DFT results

compound	space group	case	theory	remark	result	observed
AuCd₂CuPb₂	F222	+1.5% uniaxial strain parallel to [001]	PET-OMAD-S (machine-learned potential)	-	cell volume per atom 22.0 A^3/atom	-
tetragonal BiOCl	P4/nmm	-	PBEsol	-	cell volume per atom 18.4 A^3/atom	volume = 18.59 Å³/atom (diffraction)
vacancy-ordered double perovskite Br₆K₂Sn	Fm-3m	-	PBE	-	cell volume per atom 35.7 A^3/atom	-
AlGaNP	Pm	-	PET-OMat-S (machine-learned potential)	-	cell volume per atom 15.7 A^3/atom	-
Al₂As₅Ga₄N	P3m1	-	MACE-MPA-0 (machine-learned potential)	-	ΔE_f -0.27 eV/atom	-
InN₄Sc₂Y	P4/mmm	-	PBE	-	cell volume per atom 12.9 A^3/atom	-
C₁₀Si₈SnZr	R3m	-	PET-MAD-S 1.6 (machine-learned potential)	-	C11 392.6 GPa; C12 102.5 GPa; C13 65.28 GPa; C33 459.5 GPa; C44 -121.7 GPa	-
C₇Sn	Cm	-	PBE	-	density of states within about 0.2 eV of the Fermi energy 0.216 states/eV per atom	-
ordered PtPdGe₀.₅Si₁.₅	Pm	+1.5% uniaxial strain parallel to [001]	r2SCAN	-	density of states within about 0.4 eV of the Fermi energy 0.255 states/eV per atom; strain energy E_s 1.843 meV per atom; longitudinal stress in uniaxial tension (+) or compression (−) 2.521 GPa	-
perovskite FeO₃Ti	Pnma	-	revPBE	not the ground state	maximum local spin moment 3.672 μ_B	FeO3Ti (ilmenite, R-3): ordered moment = 4 μB (for Fe)
ordered W₀.₂₅Mo₀.₇₅SSe	Pm	(001) plane strained biaxially by +2%, remaining dimensions unchanged	PBE	-	theoretical smallest direct gap 0.872 eV	-
SeSn	-	ultrathin sheet	WC	-	conduction band minimum below the vacuum level 3.61 eV	-
CSTa₂	R-3m	-1.2% (10-10) biaxial strain	PBEsol	-	cell volume per atom 13.3 A^3/atom	-
C₂Ge₂Si₃Ta	Cm	-	MACE-MPA-0 (machine-learned potential)	-	bulk modulus B_0 110 GPa	-
AlC₄SiV₆	P-6m2	-	PBEsol	-	cell volume per atom 10.5 A^3/atom	-
LiPtSc₂	Fm-3m	-	PBE	-	lowest zone-center optical phonon frequency (negative if imaginary) 133.6 cm-1	-
calcite-type VBO3	R-3c	no spin	PBE	doubtful	relative energy vs. FM start 930.4 meV per V atom	-
PtSi₄Ti₃	Pm	+3% (001) biaxial strain	PBEsol	-	cell volume per atom 14.7 A^3/atom	-
CsPbI3	Pm-3m	on the lattice of CsPbBr3	GW (G₀W₀@LDA)	-	theoretical energy gap 1.01 eV	-
huntite-type B₄Fe₃LaO₁₂	-	+0.75% (0001) biaxial strain	PBEsol	not the ground state	net spin moment 0.75 μB per atom	-
BiLaOS₂	-	ultrathin sheet	HSE06@PBE	-	theoretical smallest direct gap 1.306 eV	-
O₂Sn	P3₂21	pressure: 16 GPa	rigid-ion Morse (force field)	-	cell volume per atom 11.4 A^3/atom	O2Sn (P42/mnm) at ambient pressure: volume = 11.92 Å³/atom (diffraction)
AsLaO₆Ti	P312	at the lattice parameters of LaTiSbO₆	PBE	-	lowest zone-center optical phonon frequency (negative if imaginary) 83.69 cm-1; direction-averaged optical dielectric constant 4.824; mean long-wavelength refractive index 2.196; optical anisotropy Δn (n_e − n_o) -0.268	-
ordered Sn₀.₁₂₅Si₀.₈₇₅C	P3m1	-	PBE	-	cell volume per atom 11.2 A^3/atom	-
Al₂NP	P3m1	-	SevenNet-l3i5 (machine-learned potential)	-	C44 31.34 GPa	-
AsB₃P₂	Cmc2₁	-	SevenNet-l3i5 (machine-learned potential)	-	lowest zone-center optical phonon frequency (negative if imaginary) 119.8 cm-1	-
CuO₂Sn	Pm	pressure: 1.5 GPa	rev-vdW-DF2	-	theoretical energy gap 0.00 eV	-
ScPb2TaO6	Pmm2	-	PBEsol	-	ΔE_f -2.44 eV/atom	-
AgCuInNi	F-43m	-	PBE	-	lowest zone-center optical phonon frequency (negative if imaginary) 114.2 cm-1	-
ordered W₀.₇₅Mo₀.₂₅Se₂	Imm2	+0.5% (001) biaxial strain	CHGNet 0.3.0+D3(BJ) (machine-learned potential)	-	strain energy E_s 0.296 meV per atom; average in-plane stress (tensile positive) 0.504 GPa	-
C15 NaPt2	Fd-3m	-	PET-OMat-S (machine-learned potential)	-	ΔE_f -0.35 eV/atom	-
ordered ZnIn₀.₅Al₁.₅O₄	Cm	under uniaxial strain of +2% in the [100] direction, other dimensions fixed	MACE-MPA-0 (machine-learned potential)	-	strain energy E_s 4.026 meV per atom; longitudinal stress in uniaxial tension (+) or compression (−) 5.847 GPa	-